First-principles data

* Ni3TeO6 (R3): GGA-PBE (remark: doubtful: it includes the strain energy of another functional's geometry) ΔE$_{f}$ -0.7 eV atom⁻¹ [experiment: formation enthalpy = -1265 kJ/mol (powder, 298 K, transpiration vapour pressure)]
* chalcopyrite InLiTe$_{2}$: GGA-PBEsol ΔE$_{f}$ -0.6 eV atom⁻¹
* palladium telluride (PdTe) (R-3m): PBE+D3(BJ) ΔE$_{f}$ -0.3 eV atom⁻¹ [experiment: PdTe (P63/mmc): formation enthalpy = -0.195 eV/atom (298 K)]
* Mo6LiS8 (R-3): PET-OMat-S (machine-learned potential) ΔE$_{f}$ -0.8 eV atom⁻¹
* platinum cobalt nickel boride (PtCoNi$_{2}$B$_{2}$) (Fmm2): GGA-PBE ΔE$_{f}$ -0.2 eV atom⁻¹
* NbCrMo (P3m1): MACE-MPA-0 (machine-learned potential) ΔE$_{f}$ 0.1 eV atom⁻¹
* stannite Cu2MnSnS4 (I-42m): GGA-PBEsol ΔE$_{f}$ -0.4 eV atom⁻¹
* PVO$_{4}$ (I4$_{1}$/a): GGA-PBEsol (remark: doubtful) ΔE$_{f}$ -2.0 eV atom⁻¹
* tetragonal GeO$_{2}$, relaxed from the Pnnm structure: PBE+D3 (remark: doubtful: it includes the strain energy of another functional's geometry) ΔE$_{f}$ -1.7 eV atom⁻¹ [experiment: formation enthalpy = -580 kJ/mol (α, tetragonal)]
* ordered Ga$_{0.6}$In$_{0.4}$Sb (R3m): GGA-PBEsol ΔE$_{f}$ -0.1 eV atom⁻¹
* ordered Hf$_{0.5}$Zr$_{0.5}$O$_{2}$ (Pc): r²SCAN (remark: doubtful: it includes the strain energy of another functional's geometry) ΔE$_{f}$ -3.9 eV atom⁻¹
* zinc tin oxide (ZnSnO$_{3}$) (Pca2$_{1}$): vdW-DF2 (remark: doubtful: it includes the strain energy of another functional's geometry) ΔE$_{f}$ -1.5 eV atom⁻¹